Computed values

AM05 predicts that orthorhombic corrosive sublimate (Pnma) (remark: it relaxed far from the starting structure) has a V/N of 51 Å3/atom. Experiment gives it a volume of 27.37 Å³/atom (diffraction).

PBE gives monoclinic Nb3CuO8 (P21/c) a V/N of 12 Å3/atom. Experiment gives Nb3CuO8 (P21/c) a volume of 11.67 Å³/atom (diffraction).

BEEF-vdW predicts that CdTm2S4 thiospinel has a V/N of 25 Å3/atom.

r2SCAN predicts that burnt lime has a V/N of 14 Å3/atom. When it is measured, the volume is 13.92 Å³/atom (298 K, diffraction).

revPBE+D3 gives chalcopyrite cadmium tin diarsenide a V/N of 28 Å3/atom.

optB88-vdW predicts that EuF3 (Pnma) has a V/N of 13 Å3/atom. Experiment gives EuF3 (Pnma) a volume of 12.74 Å³/atom (diffraction).

r²SCANh gives stibnite diantimony trisulfide a V/N of 26 Å3/atom. In the lab, it shows a volume of 24.25 Å³/atom (173 K, diffraction).

r2SCAN gives monoclinic antimony telluride iodide (C2/m) a V/N of 38 Å3/atom. Experiment gives it a volume of 34.63 Å³/atom (diffraction).